TaC (tantalum monocarbide), (110) slab, ~8 Å thick, outermost Ta replaced by Zr / DFT (PBEsol) / calculated energy band gap: 0.0 eV
triclinic Ag2MgC2O6 (P-1) / DFT-LDA / calculated energy band gap: 1.3 eV
tetragonal AgCuSn (I4/mmm), (100) slab, thickness t = 4.1 Å / DFT-LDA / calculated energy band gap: 0.0 eV
alpha-vanadia (Pmmn) / PBE+D3(BJ) / calculated energy band gap: 1.7 eV [experimental value: optical gap = 2.2 eV (orthorhombic, single crystal, optical absorption edge)]
orthorhombic Ga2PAs (Pmc21), (110) slab, thickness t = 10.3 Å / PW91 / calculated energy band gap: 1.3 eV [experimental value: bulk GaP0.5As0.5 (alloy, F-43m): band gap = 2.05 eV]
θ-aluminium oxide (C2/m), (100) slab, thickness t = 11.6 Å / DFT (PBEsol) / calculated energy band gap: 4.2 eV [experimental value: bulk Al2O3 (θ, C2/m): band gap = 7.4 eV]
face-centered cubic titanium / revPBE / calculated energy band gap: 0.0 eV [experimental value: Ti (hexagonal): band gap = 0 eV (a metal, no gap)]
Al4PSbAs2 (Pm) / HSE06@PBE / calculated energy band gap: 1.3 eV
monoclinic W2MoN3 (Cm), (010) slab, thickness t = 8.6 Å / DFT (PBEsol) / calculated energy band gap: 0.0 eV
wurtzite magnesium sulphide / DFT (PBE) / calculated energy band gap: 3.4 eV
monoclinic ScTaO4 (scandium orthotantalate) (C2/c) / hybrid DFT (HSE06) / calculated energy band gap: 5.4 eV
SnGeHf2O6, sheet / PBE0@PBE / calculated energy band gap: 5.1 eV
Fe2Ni (P-3m1), (0001) surface, 12.3 Å film / DFT (PBE) / calculated energy band gap: 0.0 eV
orthorhombic Ga2ScAlP4 (I212121) / hybrid DFT (HSE06) / calculated energy band gap: 2.1 eV
rhombohedral In5As2Sb3 (R3m) / DFT (PBEsol) / calculated energy band gap: 0.0 eV [experimental value: InAs0.4Sb0.6 (alloy, F-43m): optical gap = 0.1 eV (298 K, approximate composition of gap minimum; may be raised by Moss-Burstein shift, optical absorption)]
AlAs, (10-10) film, about 14 Å thick / r2SCAN+rVV10 / calculated energy band gap: 1.8 eV
trigonal Mg2PCl (P3m1) / DFT (PBE) / calculated energy band gap: 1.8 eV
HfSe2 (hafnium(IV) selenide), 2D sheet / HSEsol / calculated energy band gap: 1.1 eV
InGaAl4P4As2 (C2) / hybrid DFT (HSE06) / calculated energy band gap: 2.1 eV
orthorhombic GeSi2O6 (C222) / DFT (PBE) / calculated energy band gap: 4.5 eV
orthorhombic BaSrZrTiO6 (Pmm2) / DFT (PBEsol) / calculated energy band gap: 2.4 eV
tetragonal TaPO5 (P4/nmm) / HSE06@PBE / calculated energy band gap: 5.7 eV
rhombohedral LaLuAl2O6 (R3) / HSE06@PBE (remark: doubtful) / calculated energy band gap: 7.8 eV
hexagonal KSr2AsI2 (P-6m2) / HSE06@PBE / calculated energy band gap: 1.7 eV
MgZnSe2, (11-20) slab, thickness ≈ 8 Å, indexed as {110} in the underlying cubic cell / DFT (PBEsol) / calculated energy band gap: 2.3 eV
Ga2AlAsSb2, (010) film, about 9 Å thick ({100} on the underlying tetragonal axes), with P for the outermost As / DFT (PBE) / calculated energy band gap: 0.7 eV
tetragonal Sc2O2Se (I4/mmm) / hybrid DFT (HSE06) / calculated energy band gap: 2.0 eV
tetragonal SnGeO4 (I41md) / hybrid DFT (HSE06) / calculated energy band gap: 2.5 eV
Al10As2Sb5P3 (Pm) / PBE0 / calculated energy band gap: 2.0 eV
monoclinic LiZnPTe2Se2 (C2) / HSEsol / calculated energy band gap: 1.6 eV
rock-salt barium monoselenide, (001) slab, thickness t = 13.3 Å / PBE0@PBE / calculated energy band gap: 3.5 eV [experimental value: bulk BaSe (Fm-3m): band gap = 3.6 eV]
orthorhombic PdNiSi2 (Pmn21) / WC / calculated energy band gap: 0.0 eV